DFT results

tetragonal Al2SbAs [No. 115], on the lattice of Ga2SbAs by PBE0 => theoretical lowest direct band-gap energy E_dir 1.971 eV
monoclinic ZrTi3Si3Ge [No. 6], -2.4% biaxial strain in the (001) plane by PBEsol => atomic volume 15.1 A^3/atom
hexagonal ErNb [No. 187], on the lattice of ErHf by PBEsol => average DOS within approximately ±0.2 eV of the Fermi level 4.177 states/eV per atom, mean Fermi speed 1.000 10⁵ m/s, spin polarisation in the vicinity of the Fermi level -66.01 %, maximum spin magnetic moment on a single atom 2.501 μ_B
CuGaO2 [R3m] by PBEsol+D3 (remark: doubtful: it includes the strain energy of another functional's geometry) => E_f -1.07 eV per atom
rutile HfO2, +3% uniaxial strain along [110] by GLLB-SC => theoretical energy gap 6.84 eV; vs experimental value: unstrained HfO2 (phase not stated): band gap 5.65 eV (indirect)
Co2NiSi6 [I4/mmm], -1% uniaxial strain along [110] by PET-OMAD-S (machine-learned potential) => energy difference ΔE with respect to the unstrained lattice 0.635 meV/atom, σ_uniaxial (tensile > 0) -1.670 GPa
rhombohedral Ge9Si [No. 160] by PET-MAD-S 1.6 (machine-learned potential) => E_f 0.00 eV per atom
tetragonal NaLaGe2O6 [No. 121] by PBEsol => theoretical density 6.282 g/cc, mean nearest-neighbour (NN) spacing 2.010 Å, cell length a 5.278 Å, unit cell dimension c 7.651 Å, mean distance between the germanium site and the 6 closest atoms 1.900 Å
rhombohedral In3GaAs4 [No. 160] by PET-OMat-S (machine-learned potential) => lowest optical-branch frequency at the BZ center (negative for an imaginary mode) 36.27 cm⁻¹
fcc Hf by PET-OMat-S (machine-learned potential) => atomic volume 22.4 A^3/atom; vs experimental value: Hf (P63/mmc): volume 22.38 Å³/atom (diffraction)
rhombohedral Sc4YAl2N7 [No. 160], at 4 GPa by PBE => atomic volume 10.9 A^3/atom
α-NaOH by r²SCAN+D3(BJ) => theoretical lowest direct band-gap energy E_dir 3.417 eV
monoclinic HfSSe [No. 10] by LDA => atomic volume 22.0 A^3/atom
hexagonal RuBr3 [No. 193], +1.2% biaxial strain in the (0001) plane by LDA => atomic volume 23.6 A^3/atom; vs experimental value: unstrained RuBr3 (P63/mcm): volume 26.69 Å³/atom (293 K, diffraction)
tetragonal TaWO4 [No. 113] by PET-OMat-S (machine-learned potential) (remark: doubtful: it relaxed to a cell whose proportions differ from the given one's by over 8%) => C44 62.70 GPa
fluorite-type SnO2 [Fm-3m] by PET-OMAD-S (machine-learned potential) => atomic volume 11.0 A^3/atom; vs experimental value: SnO2 (P42/mnm): volume 11.91 Å³/atom (diffraction)
trigonal NiTeSe [No. 156], -1% uniaxial strain along [0001] by PET-OMat-S (machine-learned potential) => energy difference ΔE with respect to the unstrained lattice 0.358 meV/atom, σ_uniaxial (tensile > 0) -0.573 GPa
monoclinic SnSi3O8 [No. 5], -1.2% biaxial strain in the (001) plane by revPBE+D3(BJ) => theoretical energy gap 3.70 eV
monoclinic Al4As3Sb [No. 8] by PBEsol => theoretical density 3.861 g/cc, mean nearest-neighbour (NN) spacing 2.487 Å, cell length a 15.21 Å, lattice constant b 4.097 Å, unit cell dimension c 7.085 Å, conventional unit cell angle β 117.7 °
rhombohedral In2Ga2NSb3 [No. 160] by revPBE => E_f 0.04 eV per atom
trigonal B2CSe [No. 156] by PBE => directionally averaged hole effective mass (harmonic mean) 0.358 m₀
La2YAlO6 [P3m1], on the lattice of La2YScO6 by PBEsol => mean nearest-neighbour (NN) spacing 2.196 Å, mean distance between the aluminum site and the 4 closest atoms 2.067 Å
Pt2Se3Te [P-3m1] by LDA (remark: doubtful: it includes the strain energy of another functional's geometry) => E_f -0.39 eV per atom
rhombohedral CoAl [No. 166], -0.5% biaxial strain in the (0001) plane by PET-OMat-S (machine-learned potential) => atomic volume 12.7 A^3/atom
trigonal MgCdZn8O10 [No. 156], -1% uniaxial strain along [1-100] by PBEsol => mean lateral strain ε_lat 0.362 %
rhombohedral BiScO3 [No. 160] by PBEsol => cell length a 5.809 Å, unit cell dimension c 7.392 Å, theoretical density 6.962 g/cc, mean nearest-neighbour (NN) spacing 2.046 Å
rhombohedral Sc2In3Al2N7 [No. 160], +1.5% uniaxial strain along [0001] by r2SCAN => electron effective mass 0.57 m₀
half-Heusler ScPdSb [No. 216], +2.25% biaxial strain in the (110) plane by PBE => atomic volume 22.2 A^3/atom
orthorhombic Ta2O5 [No. 25], +3.6% biaxial strain in the (001) plane by PBEsol => maximum first-shell bond length around oxygen 2.090 Å, (001) out-of-plane strain -1.915 %
W3Mo5N8 [P-6m2], at 8 GPa by r2SCAN => cell length a 2.826 Å, unit cell dimension c 22.86 Å, theoretical density 12.01 g/cc, mean nearest-neighbour (NN) spacing 2.146 Å, shortest bond length from W to its first coordination sphere 2.129 Å, maximum first-shell bond length around tungsten 2.240 Å
cubic HfSe2 [No. 205] by rev-vdW-DF2 (remark: doubtful: the gap is so narrow that the bands may be crossed or inverted) => theoretical lowest direct band-gap energy E_dir 0.188 eV; vs experimental value: HfSe2 (1T, P-3m1): smallest direct gap 2.02 eV (reflectivity)
monoclinic IrCS4 [No. 14], -0.75% uniaxial strain along [100] by PBEsol => atomic volume 17.4 A^3/atom